Crystal & Symmetry & System & Theory & Remark & Result & experimental value \\
\hline
α-quartz SiO2 & P3221 & +2.25% uniaxial strain along [0001], other dimensions held & non-SCC DFTB (tight binding) & - & energy relative to the unstrained structure 1.311 meV atom⁻¹; uniaxial stress (tension positive) 1.515 GPa & - \\
PtNiO2 & No. 166 & - & LDA & not the ground state; doubtful: the smearing may have much effect on the result & total magnetic moment per atom 0.11 μ_B/atom & - \\
KFeHf2O6 & No. 38 & - & r2SCAN & not the ground state & CBM effective mass 5.33 m₀ & - \\
Na2Mn2PAs & No. 99 & alternating spin-up and spin-down (100) planes & AM05 & doubtful: the gap is so narrow that the bands may be crossed or inverted & calculated band-gap energy 0.09 eV & - \\
Sc6ZnInC2 & No. 123 & using the Lu6ZnInC2 cell parameters & PBEsol & - & average nearest-neighbor distance 2.546 Å; average Sc-site bond length (2 nearest neighbors) 2.352 Å & - \\
ordered Mg2Si0.5Ge0.5 & No. 123 & - & PBE & - & average volume per atom 22.1 Å³/atom & - \\
HfC & No. 194 & - & PBEsol & - & density of states N(E) averaged over approximately E_F ± 0.2 eV 0.230 states/eV per atom & - \\
ordered Zr0.5Ti0.5O2 & No. 31 & applied [100]–[010] shear of +2.25% & HSE06+D3(BJ) & - & calculated band-gap energy 4.99 eV & unstrained Zr0.5Ti0.5O2 (alloy, Pbcn): band gap = 3.65 eV (diffuse reflectance at room temperature) \\
TiBiFe2O6 & No. 146 & -3% (11-20) biaxial strain & PBEsol & - & density of states N(E) averaged over approximately E_F ± 0.2 eV 0.730 states/eV per atom; maximum local spin moment 3.483 μ_B; energy relative to the unstrained structure 12.65 meV atom⁻¹; mean biaxial stress (tension positive) -6.012 GPa & - \\
Cd5MgS6 & No. 8 & - & GLLB-SC & - & hole conductivity effective mass (directional harmonic mean) 0.460 m₀ & - \\
IrPt2Ni2Si4 & No. 156 & - & PBE & - & calculated band-gap energy 0.00 eV & - \\
In2B2P3Sb & No. 35 & - & PET-OMAD-S (machine-learned potential) & without LO-TO splitting & highest optical phonon frequency at Γ 683 1/cm & - \\
Sc2ZnSiO6 & No. 14 & - & SevenNet-0+D3(BJ) (machine-learned potential) & - & lowest q = 0 optical phonon frequency ν_opt (minus sign if imaginary) 107.6 1/cm & - \\
MoSeTe & No. 187 & - & HSE06@PBE & - & calculated band-gap energy 1.14 eV & - \\
ScGe2SbSe5 & No. 156 & - & LDA & - & formation energy -0.64 eV per atom & - \\
ScInAl2O6 & No. 164 & at a pressure of 6 GPa & PBEsol & without LO-TO splitting & highest optical phonon frequency at Γ 807 1/cm & - \\